- iron cobalt sulfide FeCo3S8 in #148, biaxially strained by +2% in the (0001) plane, cell otherwise fixed: PBE density of states within about 0.4 eV of the Fermi level 0.434 states/eV per atom, spin polarisation near the Fermi level 61.31 %, largest spin moment on one atom 0.895 μB, mean in-plane stress, positive in tension 5.473 GPa
- Mn6IrAu in P-6m2: PW91 volume 12.1 Å³ per atom
- MnFe2Ni3 in Pmmm, -1.5% biaxial strain in the (100) plane: PET-OMat-S (machine-learned potential) energy relative to the unstrained cell 5.189 meV/atom, mean in-plane stress, positive in tension -4.899 GPa
- Ge2Si in #156: PBEsol lattice constant a 3.960 Å, lattice constant c 9.692 Å, density 4.374 g/cm³, mean distance to the nearest neighbour 2.413 Å, shortest distance from Si to its first shell of neighbours 2.402 Å, longest distance from Si to its first shell of neighbours 2.419 Å
- zirconium vanadium ruthenium silicide Zr2VRu3Si3 in #38: PBE volume 15.3 Å³ per atom
- yttrium tantalum oxide Y3TaO7 in #63: HSE06@PBE calculated band gap 5.45 eV
- Nb6CN2 in #164: r2SCAN lattice constant a 3.130 Å, lattice constant c 14.65 Å, density 7.980 g/cm³, mean distance to the nearest neighbour 2.178 Å, shortest distance from N to its first shell of neighbours 2.169 Å, longest distance from N to its first shell of neighbours 2.175 Å
- 1:2 ordered perovskite Nb2MgBa3O9, -1.2% uniaxial strain parallel to [0001]: r2SCAN volume 13.6 Å³ per atom [observed: unstrained Nb2MgBa3O9 (P-3m1): volume = 13.65 Å³/atom (diffraction)]
- Pd-Au compound PdAu7 in #65, -3% uniaxial strain parallel to [100]: PBEsol (remark: doubtful) energy relative to the unstrained cell 4.398 meV/atom
- cubic GeSe: r2SCAN bulk modulus 64 GPa [observed: GeSe (Pnma): bulk modulus = 37.9 GPa]
- GeSiN2O in #4, +2% biaxial strain parallel to (100): MACE-MPA-0 (machine-learned potential) energy relative to the unstrained cell 6.542 meV/atom, mean in-plane stress, positive in tension 3.913 GPa
- SnGe3O8 in #65, -2.4% uniaxial strain parallel to [010]: revPBE+D3(BJ) mean electron effective mass 0.20 electron masses